Calculated properties

[r²SCAN] CSi7 (space group No. 6): average volume per atom = 17 Å^3/atom
[PBEsol] Cd2ZnTe3 (space group I-4m2), at 2 GPa: average volume per atom = 31 Å^3/atom
[PBE] TiTaWMo (space group Cmm2), -1.6% biaxial strain in the (010) plane: average volume per atom = 16 Å^3/atom
[PET-OMat-S (machine-learned potential)] Zr3Cu (space group Pm-3m), -0.5% uniaxial strain along [111]: average volume per atom = 20 Å^3/atom
[r²SCAN] CaP6 (space group No. 221): average volume per atom = 28 Å^3/atom
[PBEsol] CuAu-I-type MnPt (remark: not the ground state): average volume per atom = 14 Å^3/atom; vs measured: volume = 14.66 Å³/atom (diffraction)
[PET-OMAD-S+D3(BJ) (machine-learned potential)] AlN (space group F-43m): average volume per atom = 10 Å^3/atom; vs measured: AlN (P63mc): volume = 10.43 Å³/atom (diffraction)
[LDA] Pt: average volume per atom = 15 Å^3/atom; vs measured: volume = 15.08 Å³/atom (diffraction)